Simulation summary

Bi2SbAsSe3Te3, 2D sheet, biaxial in-plane strain ε = -1% by PBEsol (remark: doubtful) → CBM depth below vacuum 4.65 eV
PbGeCO6 (space group P2), P = 2.5 GPa by SevenNet-0+D3(BJ) (machine-learned potential) → cell volume per atom 13.5 Å³ per atom
FeRhSi (space group Pnma) by PBE → largest on-site spin moment 2.300 Bohr magnetons
Sr3HfZr2O9 (space group P4/mmm) by PBE → density 5.891 g/cm3, average nearest-neighbor distance ⟨dNN⟩ 2.249 Å, length of lattice vector a 4.162 Å, cell length c 12.49 Å, mean distance d_avg of the 6 nearest atoms from the Zr site 2.084 Å
TiZrSr2O6 (space group P4mm) by PW91+U (remark: doubtful) → hole effective mass (harmonic mean over directions) 1.329 m₀
V (space group Im-3m) by PBE → cell volume per atom 13.5 Å³ per atom; vs measured: volume = 13.86 Å³/atom (diffraction)
ordered Mg0.5Cd0.5S (space group I-42d) by PBEsol → ΔHf -1.02 eV per atom
AlCoRuTa (space group P4mm) by PBE (remark: doubtful: it includes the strain energy of another functional's geometry) → ΔHf -0.47 eV per atom